Computed values

Compound & Symmetry & Case & Theory & Remark & Result & experiment \\
\hline
rhombohedral Ag$_4$SrAs$_2$ & R$\bar{3}$m & - & DFT-r2SCAN & - & calculated density 7.560 g cm⁻³; mean distance to the closest neighbouring atom 2.766 Å; cell parameter a 4.576 Å; c lattice constant 24.30 Å; mean first-shell distance ⟨R⟩ for the Ag site 2.872 Å & a = 4.556 Å (single crystal, single-crystal X-ray diffraction) \\
orthorhombic ordered In$_{0.25}$Al$_{0.75}$P$_{0.75}$As$_{0.25}$ & Pmm2 & (001) biaxial strain, ε$_∥$ = +1.5%, ε$_⊥$ = 0 & HISS & - & calculated smallest valence-to-conduction band gap at the same k-point 2.522 eV & - \\
NaLi2SeCl & I4mm & - & DFT-PBEsol & - & formation energy per atom -1.38 eV atom⁻¹ & - \\
tetragonal ZnIn$_6$SiN$_8$ & P$\bar{4}$2m & - & HISS+SOC & - & calculated smallest valence-to-conduction band gap at the same k-point 1.607 eV & - \\
tetragonal Mo$_2$Si & P4/nmm & - & DFT-PBEsol & - & ρλ along the c-axis 23.34 10⁻¹⁶ Ω m² & - \\
monoclinic Ba$_2$Nb$_2$O$_7$ & C2/m & uniaxial [010] strain of +3%, laterally clamped & DFT-r2SCAN & - & static dielectric constant 8.2 & - \\
orthorhombic TaNbAu$_3$ & Cmcm & - & DFT-r2SCAN & - & mean nearest-neighbour (NN) distance of tantalum for a coordination number of 12 2.895 Å & - \\
monoclinic Ca$_2$Sn$_3$O$_8$ & C2/m & - & DFT-PBEsol & - & static dielectric constant 9.7 & - \\
tetragonal MnTiNbAu & P4mm & - & PET-OMat-S (machine-learned potential) & - & formation energy per atom -0.18 eV atom⁻¹ & - \\
tetragonal BaZn$_2$Ge$_2$ & I4/mmm & - & DFT-PBEsol & - & mean atomic volume 20.9 A^3/atom & - \\
CaZn3S2Se2 & R3m & - & DFT-HSE06 & - & calculated smallest valence-to-conduction band gap at the same k-point 2.243 eV; directionally averaged hole effective mass (harmonic mean) 0.662 m0; C$_{11}$ 84.44 GPa; C$_{12}$ 39.98 GPa; C$_{13}$ 34.47 GPa; C$_{33}$ 117.6 GPa & - \\
ScHBr2 & P63/mmc & - & LDA+U & - & calculated band-gap energy 2.34 eV & - \\
tetragonal Cu$_5$InSb & P4/mmm & - & PET-OMat-S (machine-learned potential) & - & C$_{44}$ 33.39 GPa; Hill-averaged Poisson ratio 0.416 & - \\
SrScAgTe3 & Cmcm & - & DFT-r2SCAN & - & lowest Γ-point phonon frequency excluding acoustic modes (imaginary reported as negative) 37.19 1/cm & - \\
rhombohedral ordered Mg$_{0.25}$Cd$_{0.75}$S & R3m & (10$\bar{1}$0) biaxial strain, ε$_∥$ = -4.5%, ε$_⊥$ = 0 & DFT-HSE06 & - & calculated band-gap energy 2.58 eV & - \\
Mn3Sn & Pm-3m & - & HISS & not the ground state & calculated band-gap energy 0.00 eV & Mn3Sn (P63/mmc): band gap 0 eV (a metal, no gap) \\
MgTaCu2 & Fm-3m & - & DFT-PBEsol & - & electronic density of states near the Fermi level (within about 0.2 eV) 0.487 states/eV per atom; Fermi velocity averaged over the Fermi surface 4.846 10⁵ m/s; G$_{VRH}$ 64.45 GPa; E$_{Hill}$ 168.1 GPa; C$_{11}$ 191.1 GPa; C$_{12}$ 118.8 GPa & - \\
B8 BaO & - & uniaxial strain ∥ [1$\bar{1}$00]: +1.2% & DFT-r2SCAN & - & mean atomic volume 20.6 A^3/atom & - \\
InMnO3 & P63/mmc & at 3 GPa & DFT-r2SCAN & - & electronic density of states near the Fermi level (within about 0.2 eV) 0.098 states/eV per atom; spin polarization near E$_F$ 99.97 %; largest atomic spin magnetic moment 3.448 Bohr magnetons & InMnO3 (P63cm): ordered moment 3.25 μB (for Mn, at 1.5 K, by neutron diffraction, on a powder) \\
tetragonal Sc$_2$HfAu & P4/mmm & - & DFT-HSE06 & - & formation energy per atom -0.37 eV atom⁻¹ & - \\
TiV2TaC4 & R3m & - & DFT-PBEsol & - & electronic density of states near the Fermi level (within about 0.2 eV) 0.426 states/eV per atom; G$_{VRH}$ 215.4 GPa; E$_{Hill}$ 525.2 GPa; C$_{11}$ 590.1 GPa; C$_{12}$ 152.4 GPa; C$_{13}$ 192.3 GPa & - \\
trigonal Mn$_3$HgSe$_2$Te$_2$ & P3m1 & - & PBEsol+SOC & not the ground state & magnetization M 1.87 Bohr magnetons per atom & - \\
tetragonal ordered Cd$_{0.25}$Mg$_{0.75}$O & P$\bar{4}$m2 & - & DFT-HSE06 & - & compression modulus 120 GPa & - \\
hexagonal ScSeH & P$\bar{6}$m2 & - & PBE0 & - & calculated band-gap energy 2.16 eV & - \\
rhombohedral ordered GaP$_{0.2}$As$_{0.6}$Sb$_{0.2}$ & R3m & uniaxial strain ∥ [11$\bar{2}$0]: +0.75% & AM05 & - & mean atomic volume 24.0 A^3/atom & - \\
monoclinic ZnGe$_4$O$_9$ & C2 & - & rigid-ion Morse (force field) & doubtful: it relaxed to a cell whose proportions differ from the given one's by over 8% & mean atomic volume 13.0 A^3/atom & - \\
CaZr2Ir2 & I4/mmm & +1.5% biaxial strain in the (001) plane & LAK & - & mean atomic volume 23.4 A^3/atom & - \\
Sb4S3SeTe2 & R3m & +5.4% shear strain between [11-20] and [1-100] & r2SCAN+D3(BJ) & - & mean distance to the closest neighbouring atom 2.758 Å; shortest Sb–neighbor distance in the first coordination shell 2.581 Å; largest Sb–ligand distance in the first coordination shell 3.158 Å & - \\
Zr2RhP & Amm2 & on the lattice of Zr2NiP & DFT-PBEsol & - & electronic density of states near the Fermi level (within about 0.2 eV) 0.835 states/eV per atom; Fermi velocity averaged over the Fermi surface 3.205 10⁵ m/s; Drude ħω_p (rms average over x, y and z) 4.060 eV; ρ × λ (directional average) 10.78 10⁻¹⁶ Ω m² & - \\
LaCuAl & P-62m & - & WC & doubtful: it includes the strain energy of another functional's geometry & formation energy per atom -0.37 eV atom⁻¹ & - \\
rhombohedral NbRu$_3$Si$_4$ & R3 & - & DFT-PBEsol & - & electronic density of states near the Fermi level (within about 0.2 eV) 0.532 states/eV per atom; G$_{VRH}$ 101.0 GPa; E$_{Hill}$ 263.0 GPa; C$_{11}$ 370.4 GPa; C$_{12}$ 146.2 GPa; C$_{13}$ 137.1 GPa & - \\
B8 AlP & - & under 4 GPa pressure & DFT (LDA) & - & lowest Γ-point phonon frequency excluding acoustic modes (imaginary reported as negative) 208.9 1/cm & - \\